## tetragonal Li$_{3}$PO$_{4}$ [I$\bar{4}$2m]
HSE06+BSE results
binding energy of the lowest direct exciton: 1.606 eV
energy of the lowest bright exciton: 7.709 eV
refractive index at 589 nm with excitons: 1.657
observed: Li3PO4 (Pmn21): refractive index = 1.55 (at 589 nm, least principal value, optical mineralogy)

## BaGaF5 [C2/c]
HSE06+BSE results
binding energy of the lowest direct exciton: 2.121 eV
energy of the lowest bright exciton: 6.462 eV
refractive index at 589 nm with excitons: 1.492

## monoclinic tin selenide (SnSe$_{5}$) [C2/m], 2D form, 1 ML
HSE06+BSE results
binding energy of the lowest direct exciton: 0.393 eV

## monoclinic ordered In$_{0.75}$Ga$_{0.25}$Te$_{0.5}$Se$_{0.5}$ [Pm], 2D form, 1 ML
HSE06+BSE results
binding energy of the lowest direct exciton: 0.496 eV
energy of the lowest bright exciton: 1.483 eV

## orthorhombic TlOCl [Pmmn], 2D form, 1 ML
HSE06+BSE results
binding energy of the lowest direct exciton: 0.957 eV
energy of the lowest bright exciton: 1.623 eV

## rhombohedral zirconium sulfide (ZrS$_{2}$) [R$\bar{3}$m], 2D form, 2 ML
HSE06+BSE results
binding energy of the lowest direct exciton: 0.454 eV
energy of the lowest bright exciton: 2.053 eV

## cubic cadmium zirconium fluoride (CdZrF$_{6}$) [Fm$\bar{3}$m], (001) surface plane, 4.2 Å slab
HSE06+BSE results
binding energy of the lowest direct exciton: 2.910 eV
energy of the lowest bright exciton: 4.393 eV

## monoclinic TeS$_{2}$ [C2], 2D form, 2 ML
HSE06+BSE results
binding energy of the lowest direct exciton: 0.774 eV
energy of the lowest bright exciton: 2.124 eV

## tetragonal SiSe$_{2}$ [P$\bar{4}$m2], 2D form, 2 ML
HSE06+BSE results
binding energy of the lowest direct exciton: 0.627 eV

## trigonal SrGeF$_{6}$ [P312]
HSE06+BSE results
binding energy of the lowest direct exciton: 2.738 eV
energy of the lowest bright exciton: 6.588 eV
refractive index at 589 nm with excitons: 1.436

## Sc2CF2 [P-3m1], sheet, 1 layer
HSE06+BSE results
binding energy of the lowest direct exciton: 0.842 eV
energy of the lowest bright exciton: 1.499 eV

## rhombohedral magnesium nickel oxide (MgNiO$_{3}$) [R$\bar{3}$], (0001) surface plane, 4.5 Å slab
HSE06+BSE results
binding energy of the lowest direct exciton: 1.653 eV
energy of the lowest bright exciton: 2.371 eV

## orthorhombic ordered MoS$_{0.5}$Se$_{1.5}$ [Pmc2$_{1}$], 2D form, 1 ML
HSE06+BSE results
binding energy of the lowest direct exciton: 0.509 eV
energy of the lowest bright exciton: 1.587 eV

## hexagonal molybdenum telluride (MoTe$_{2}$) [P$\bar{6}$m2], 2D form, 1 ML
HSE06+BSE results
binding energy of the lowest direct exciton: 0.402 eV
energy of the lowest bright exciton: 1.077 eV

## rhombohedral ZnPS$_{3}$ [R$\bar{3}$], 2D form, 1 ML
HSE06+BSE results
binding energy of the lowest direct exciton: 0.879 eV

## tetragonal silver tungsten selenide (Ag$_{2}$WSe$_{4}$) [I$\bar{4}$2m], 2D form, 1 ML
HSE06+BSE results
binding energy of the lowest direct exciton: 1.206 eV
energy of the lowest bright exciton: 1.659 eV

## trigonal AlPSiS [P3m1], 2D form, 1 ML
HSE06+BSE results
binding energy of the lowest direct exciton: 0.717 eV
energy of the lowest bright exciton: 2.380 eV

## Ca2OCl2 [P-3m1]
HSE06+BSE results
binding energy of the lowest direct exciton: 1.048 eV
energy of the lowest bright exciton: 5.130 eV
refractive index at 589 nm with excitons: 1.873

## Al2PAs [I-42d], (110) surface, 3.9 Å film
HSE06+BSE results
binding energy of the lowest direct exciton: 0.993 eV
energy of the lowest bright exciton: 2.229 eV

## (110)-oriented AlLiSe₂ surface [#122], slab thickness = 4.1 Å
HSE06+BSE results
binding energy of the lowest direct exciton: 1.613 eV
energy of the lowest bright exciton: 2.749 eV

## monoclinic Sr$_{2}$GeF$_{8}$ [C2/m]
HSE06+BSE results
binding energy of the lowest direct exciton: 1.926 eV
energy of the lowest bright exciton: 6.202 eV
refractive index at 589 nm with excitons: 1.494

## monoclinic SnTeS$_{4}$ [C2/m], 2D form, 1 ML
HSE06+BSE results
binding energy of the lowest direct exciton: 0.494 eV
energy of the lowest bright exciton: 1.323 eV

## monoclinic strontium titanium oxide (SrTi$_{3}$O$_{7}$) [P2$_{1}$/m]
evGW0+BSE results
binding energy of the lowest direct exciton: 0.623 eV
reflectance at 589 nm: 13.24 %
refractive index at 589 nm: 2.144

## rhombohedral magnesium vanadium oxide (Mg$_{3}$V$_{2}$O$_{8}$) [R$\bar{3}$m]
HSE06+BSE results
binding energy of the lowest direct exciton: 1.608 eV
energy of the lowest bright exciton: 3.508 eV
onset of strong absorption (10 per μm): 3.406 eV
reflectance at 589 nm: 12.39 %
refractive index at 589 nm: 2.086

## rhombohedral TaSe$_{2}$H [R3m], 2D form, 1 ML
HSE06+BSE results
binding energy of the lowest direct exciton: 0.543 eV

## hexagonal cadmium bromide (CdBr$_{2}$) [P6$_{3}$mc], 2D form, 1 ML
G0W0+BSE results
binding energy of the lowest direct exciton: 1.311 eV
energy of the lowest bright exciton: 5.088 eV

## monoclinic ordered Ba$_{0.5}$Sr$_{0.5}$GaF$_{5}$ [C2]
HSE06+BSE results
binding energy of the lowest direct exciton: 2.119 eV
energy of the lowest bright exciton: 6.448 eV
refractive index at 589 nm with excitons: 1.484

## tetragonal LaVO$_{4}$ [I4$_{1}$/amd]
HSE06+BSE results
remark: doubtful
binding energy of the lowest direct exciton: 1.051 eV
energy of the lowest bright exciton: 4.086 eV
refractive index at 589 nm with excitons: 2.103

## barium magnesium fluoride (BaMgF$_{4}$), (010)-oriented film, ~7 Å thick, outermost F replaced by H
HSE06+BSE results
binding energy of the lowest direct exciton: 1.555 eV
energy of the lowest bright exciton: 2.921 eV

## monoclinic LiAlP$_{2}$S$_{6}$ [C2/c], 2D form, 1 ML
HSE06+BSE results
binding energy of the lowest direct exciton: 1.310 eV
energy of the lowest bright exciton: 3.072 eV

## orthorhombic scandium silver selenide (ScAgSe$_{2}$) [P2$_{1}$2$_{1}$2$_{1}$], (001) surface plane, 6.5 Å slab
HSE06+BSE results
binding energy of the lowest direct exciton: 0.901 eV
energy of the lowest bright exciton: 2.016 eV

## monoclinic cadmium niobium oxide (Cd$_{2}$Nb$_{2}$O$_{7}$) [C2/m]
HSE06+BSE results
binding energy of the lowest direct exciton: 0.733 eV
energy of the lowest bright exciton: 4.089 eV
onset of strong absorption (10 per μm): 4.066 eV
reflectance at 589 nm: 13.18 %
refractive index at 589 nm: 2.140